First-principles data

Crystal; Space group; System; Functional; Remark; Result; lab value
GeNbSi₃W; P4mm; -; HSE06 hybrid DFT; -; average DOS within approximately ±0.4 eV of the Fermi level 0.198 states/eV per atom; -
GaGeO3; P-31m; -; mBJ; -; computed E_gap 4.48 eV; -
BaGaIn₂; Amm2; -; r2SCAN+SOC; doubtful: it includes the strain energy of another functional's geometry; heat of formation -0.44 eV/atom; -
GeHf₂; I4/mcm; -; LDA (VWN); -; average DOS within approximately ±0.4 eV of the Fermi level 0.497 states/eV per atom; -
Sc6In2N; Fm-3m; -; PET-MAD-S 1.6 (machine-learned potential); -; "Voigt–Reuss–Hill shear modulus 46.90 GPa; isotropic Young's modulus in the Voigt–Reuss–Hill (VRH) scheme 116.4 GPa; C11 118.1 GPa; C12 53.10 GPa; C44 59.98 GPa; Poisson's ratio (Voigt–Reuss–Hill average) 0.241"; -
CuNi₄Sn(110) surface; C2/m; 13.0 Å film; MACE-MPA-0 (machine-learned potential); -; surface energy per unit area 1.93 J m-2; -
TiMo5Pt2; P-4m2; -; r2SCAN meta-GGA; -; "unit-cell edge length a 4.988 Å; unit-cell edge length c 4.992 Å"; -
CrIr₂; -; thin (001)-oriented layer, about 8 Å thick ({0001} on the underlying hexagonal axes), with Pd for the outermost Ir; r2SCAN meta-GGA; doubtful; magnetic moment per atom 0.81 Bohr magnetons per atom; -
Hf₄N₄Nb; I4/m; neutral native N interstitial, 36-atom cell; r2SCAN+SOC; -; average DOS within approximately ±0.4 eV of the Fermi level 0.291 states/eV per atom; -
MnTeMoO6; -; neutral O vacancy (site 3 of 3) in a sheet, 36-atom cell; r2SCAN meta-GGA; doubtful; electron affinity 4.77 eV; -
Pt₂Si₂TiZr; P4̄m2; neutral antisite Zr on the Ti sublattice, 48-atom cell; DFT-LDA; -; "computed widest gap in the density of states around EF 1.040 eV; computed highest occupied to lowest unoccupied eigenvalue gap 1.040 eV"; -
Pb₃SeSn₃Te₅; P2/m; Al atom occupying a Pb lattice site (next to 6 Te), 1 in 6; BEEF-vdW; -; energy of substitution 0.90 eV; -
GaSnTi₄; P6̄m2; -; HISS; -; average DOS within approximately ±0.4 eV of the Fermi level 0.449 states/eV per atom; -
AsISr₂; -; thin (112̄0)-oriented layer, about 9 Å thick (on the ordered crystal's own axes), with P for the outermost As; HSE06 hybrid DFT; -; valence band maximum below the vacuum level 3.75 eV; -
Rb4Mg2IClBr6; C2/m; -; PET-OMAD-S (machine-learned potential); -; compression modulus 17 GPa; -
TiSn4S9Se; Cm; sheet, 1 layer; rVV10; doubtful: the gap is so narrow that the bands may be inverted; me* 1.05 mₑ; -
SnSeS; Pc; -; r2SCAN+D3(BJ); -; me* 0.27 mₑ; -
Cd₃S₄Zn; R3m; neutral vacancy on the Cd sublattice (site 1 of 3), 32-atom cell; DFT-LDA; doubtful; "net spin magnetic moment per cell 0.498 μ_B; largest local magnetic moment (spin contribution) 0.174 μ_B"; -
CaMg2S3; P-3m1; -; HSE06 hybrid DFT; -; "computed widest gap in the density of states around EF 3.876 eV; computed highest occupied to lowest unoccupied eigenvalue gap 3.876 eV"; -
TiPt6Ga; P4/mmm; neutral N interstitial, 32-atom cell, from the pure elements; PET-MAD-S 1.6 (machine-learned potential); -; formation energy E_f 1.86 eV; -
Al₂Ni₂PtRu(110) surface; P4mm; 9.9 Å film; DFT (PBEsol); -; surface energy per unit area 2.11 J m-2; -
AlCu₄(0001) surface; P3̄m1; 20.3 Å film; DFT-LDA; -; average DOS within approximately ±0.2 eV of the Fermi level 0.363 states/eV per atom; -
Ge₄Si₃Sn; Fmm2; Bi atom occupying a Sn lattice site, 1 in 4; DFT (PBEsol); -; energy of substitution 0.94 eV; -
LaOPTi; P4/nmm; Y atom occupying a La lattice site, 1 in 8; DFT (PBEsol); -; energy of substitution 0.02 eV; -
BaBiFMg; P4/nmm; Ag atom occupying a Mg lattice site, 1 in 8; DFT-LDA; -; "computed widest gap in the density of states around EF 0.987 eV; computed highest occupied to lowest unoccupied eigenvalue gap 0.000 eV"; undoped BaBiFMg (LaOAgS-type (1111) tetragonal, P4/nmm): band gap = 0.9 eV (powder, diffuse reflectance)
YIrGe; Pnma; (110) surface, 5.4 Å film; HSE06 hybrid DFT; doubtful: it includes the strain energy of another functional's geometry; surface energy per unit area 1.82 J m-2; -
CaCu₂Ga₄Y(110) surface; Amm2; 8.9 Å film; DFT (PBEsol); -; surface energy per unit area 1.40 J m-2; -
La14InSn; P4/mmm; neutral La vacancy (site 4 of 5), 32-atom cell, from the pure elements; r2SCAN+SOC; doubtful: it includes the strain energy of another functional's geometry; formation energy E_f 1.51 eV; -
Pb₂Se₃Sn; Cmmm; -; MACE-MPA-0 (machine-learned potential); -; atomic volume 29.4 Å^3/atom; -
Co; P6/mmm; -; HSE06 hybrid DFT; -; computed E_gap 0.00 eV; Co (P63/mmc): band gap = 0 eV (a metal, no gap)
CGeTi₃(110) surface; Cmcm; 12.1 Å film; HSEsol; -; work function φ 3.52 eV; -
Ge₂La₃Ni₂; Immm; -; DFT (PBEsol); -; computed E_gap 0.00 eV; -